DFT results

With vdW-DF-cx, we obtain for AlIrMo6 in Pm-3 a mean atomic volume of 15.2 Å3/atom.

Calculations on ordered Cd0.5Zn0.5Se in R3m (biaxially strained by +1% in the (0001) plane) with vdW-DF2 yield a mean atomic volume of 28.6 Å3/atom.

Calculations on Ba2LiAuO4 in P4/mmm with SevenNet-l3i5 (machine-learned potential) yield a lowest zone-centre optic mode frequency (negative when imaginary) of 66.41 cm^-1.

With PBEsol, we obtain for BaMgPO4F in C2/c a B0 of 88 GPa.

With SevenNet-l3i5 (machine-learned potential), we obtain for Cu2ZnGeTe4 in I-4 (+1% uniaxial strain along [100]) (remark: without LO-TO splitting) a highest-frequency Γ mode without LO–TO splitting of 209 cm^-1.

Calculations on Ga2W in Cmcm with PBEsol yield a lowest zone-centre optic mode frequency (negative when imaginary) of 100.8 cm^-1.

Calculations on SbSeCl in P63mc with rev-vdW-DF2 yield a lattice parameter a of 4.001 Å, a c of 12.24 Å, a density ρ of 4.622 g/cm^3 and a mean NN distance of 2.827 Å.

With HSE12, we obtain for AlIr2SiSr2 in P4mm a B0 of 46 GPa.

With PET-OMAD-S (machine-learned potential), we obtain for AuMoNb2 in P4/mmm (remark: without LO-TO splitting) a highest-frequency Γ mode without LO–TO splitting of 247 cm^-1.

In experiments on B2O3 (P3121), the volume is 9.05 Å³/atom (diffraction). Calculations on β-B2O3 in Cmc21 with MACE-MPA-0 (machine-learned potential) yield a mean atomic volume of 7.6 Å3/atom.

With GW (G0W0 from HSE06), we obtain for GaIn2N5Y2 in R-3m (biaxially strained by -0.75% in the (10-10) plane) a computed minimum direct band gap of 2.451 eV.

With PBEsol, we obtain for F6InLiRb2 in Fm-3m a computed energy gap of 5.50 eV.